α-MoO3 in Pnma, r2SCAN+rVV10 optimized structure by DD-r2SCANH with spin-orbit coupling → calculated VBM–CBM gap 3.85 eV; vs measured: band gap = 3.2 eV (orthorhombic alpha-MoO3)
rhombohedral perovskite CsGeCl3 by PBE0 → calculated VBM–CBM gap 3.82 eV